DFT results

- gallium(III) sulfide (Ga2S3) (I41md), uniaxially strained by +2% along [001]: hybrid DFT (HSE06) volume 25.0 Å³ per atom [experiment: unstrained Ga2S3 (Cc): volume 21.34 Å³/atom (294 K, diffraction)]
- Tl4MnSnF12 (R-3m): SevenNet-0 (machine-learned potential) volume 19.0 Å³ per atom
- NiPdCu4Zn6 (I4/mmm): HISS volume 12.9 Å³ per atom
- BaNiCl6 (R-3m), at 4 GPa: DFT (PBEsol) volume 21.0 Å³ per atom